According to DFT-PBEsol, Cu3AsS4 (space group Amm2) (remark: doubtful: it relaxed to a cell whose proportions differ from the given one's by over 8%) has a cell volume per atom of 18 Å³/atom. When Cu3AsS4 (Pmn21) is measured, the volume is 18.46 Å³/atom (diffraction).

At the AM05 level, Ca2TiO4 (space group I4/mmm) shows a cell volume per atom of 12 Å³/atom.

At the DFT-PBEsol level, Mn5B2Sn (space group I4/mcm) shows a cell volume per atom of 11 Å³/atom.

At the OFR2 level, Ga7P5Sb2 (space group R3m) shows a cell volume per atom of 22 Å³/atom.

According to MACE-MPA-0 (machine-learned potential), GaZn2PN4 (space group I-4) has a cell volume per atom of 11 Å³/atom.

According to MACE-MPA-0+D3(BJ) (machine-learned potential), In2ZnGeO6 (space group R3) (-0.8% uniaxial deformation along [0001]) has a cell volume per atom of 11 Å³/atom.

According to DFT-HSE06, TlAsP2S6 (space group P21) has a cell volume per atom of 27 Å³/atom.

According to DFT-r2SCAN, BiSrPbSbO6 (space group F-43m) has a cell volume per atom of 15 Å³/atom.

At the DFT-PBEsol level, PbSnBeMgP4 (space group I-4) shows a cell volume per atom of 23 Å³/atom.

At the DFT-PBEsol level, Cu7Nb (space group Fm-3m) ((001) biaxial strain, ε = +1.6%) (remark: doubtful: the cells may be in different spin or electronic states, so their differences needn't come from the stated change) shows a cell volume per atom of 13 Å³/atom.

According to DFT-HSE06, Ca3SiO (space group Imma) (+2% uniaxial strain along [100]) has a cell volume per atom of 21 Å³/atom. Experiment gives unstrained Ca3SiO (Pnma) a volume of 20.98 Å³/atom (diffraction).

According to BEEF-vdW, NaKPH (space group P3m1) (-1.5% uniaxial deformation along [11-20]) has a cell volume per atom of 24 Å³/atom.